Crystal  Space group  Case  Theory  Remark  Result  experiment
ordered Hf₀.₅Ti₀.₅Si  No. 11  +3% (100) biaxial strain  PBE  -  volume 17 Å³ per atom  -
Ga3Al3N4As2  Pmm2  +1% uniaxial strain along [010]  MS2  -  calculated band gap 0.0 eV  -
Ge3Si7  Imm2  +3% biaxial strain in the (001) plane, other dimensions held  HSE06@PBE  -  calculated band gap 0.9 eV  Si0.70Ge0.30 (alloy, amorphous): optical gap 1.5 eV (film, hydrogenated (a-Si1-xGex:H))
TlAuNAs  No. 160  at 3 GPa  PBEsol  -  density of states at the Fermi level 0.486 states/eV per atom; mean Fermi velocity 6.707 10⁵ m/s  -
HfTiSiGe  Pm  -2% biaxial strain in the (001) plane  r2SCAN  -  density of states within about 0.2 eV of the Fermi level 0.337 states/eV per atom; energy relative to the unstrained cell 10.94 meV/atom; mean in-plane stress, positive in tension -5.385 GPa  -
Pd₅B  No. 139  -  PBE  -  density of states within about 0.2 eV of the Fermi level 0.718 states/eV per atom  -
MgScSe2I  I-4m2  at 3 GPa  LDA  -  lowest optical phonon at the zone centre (negative if imaginary) -28.79 cm⁻¹  -
Ni₃CoB₄  No. 6  -  r2SCAN  -  density of states within about 0.2 eV of the Fermi level 0.494 states/eV per atom  -
Ga₂SiO₅  No. 62  -3% (010) biaxial strain  GFN1-xTB (tight binding)  -  energy relative to the unstrained cell 13.02 meV/atom; mean in-plane stress, positive in tension -5.873 GPa  -
Bi₂FeAlO₆  No. 123  -  PBE  -  density 8.875 g/cm³; mean distance to the nearest neighbour 2.058 Å; lattice constant a 3.805 Å; lattice constant c 7.713 Å; mean distance from the Fe site to its 6 nearest neighbours 1.922 Å  -
GeSb2Te4  -  sheet  r2SCAN  doubtful  electron affinity 4.1 eV  -
HfSTe  -  sheet, +1% biaxial strain in its plane  HSE06  -  calculated smallest direct gap 1.113 eV  -
ScTaO₄  No. 65  -  PBE0  -  calculated band gap 4.8 eV  -
Pb2ZrSnO6  Amm2  +2% biaxial strain in the (001) plane, other dimensions held  PBE  -  mean electron effective mass 0.35 electron masses  -
LaTiNO₂  No. 51  at 5 GPa  PBE  -  hole mass (harmonic mean over directions) 0.454 m_e  -
ordered Hf₀.₅Ti₀.₅O₂  No. 119  +1.6% (001) biaxial strain  MACE-MPA-0 (machine-learned potential)  -  volume 13 Å³ per atom  -
Ga3PAs2  P63mc  -0.8% biaxial strain in the (10-10) plane  PBE  -  mean electron effective mass 0.05 electron masses  -
rock-salt YSe  Fm-3m  +1.2% biaxial strain in the (001) plane  r²SCAN+SOC  -  volume 24 Å³ per atom  unstrained YSe (Fm-3m): volume 23.19 Å³/atom (diffraction)
Mo2P3F3  Cmmm  at 1.5 GPa  r2SCAN  -  volume 20 Å³ per atom  -
MgTlH₃  No. 221  +3% (110) biaxial strain  TASK  -  calculated smallest direct gap 4.137 eV  -
ordered InP₀.₅As₀.₅  No. 25  -  LDA  -  volume 26 Å³ per atom  -
ordered HgS₀.₆Se₀.₂Te₀.₂  No. 160  -3% (0001) biaxial strain  PBEsol  -  strain normal to the (0001) plane 2.832 %  -
ZrCrN₂  No. 123  -  PET-OMat-S (machine-learned potential)  -  elastic constant C44 101.2 GPa; Poisson's ratio (Hill average) 0.242; longitudinal speed of sound in a polycrystal 7.526 km/s; transverse speed of sound in a polycrystal 4.392 km/s; elastic Debye temperature 654.0 K  -
TiCo₆Ge₃Si₃  No. 156  -  PBE  -  lattice constant a 4.952 Å; lattice constant c 7.574 Å; density 7.264 g/cm³; mean distance to the nearest neighbour 2.392 Å; shortest distance from Si to its first shell of neighbours 2.353 Å; longest distance from Si to its first shell of neighbours 2.549 Å  -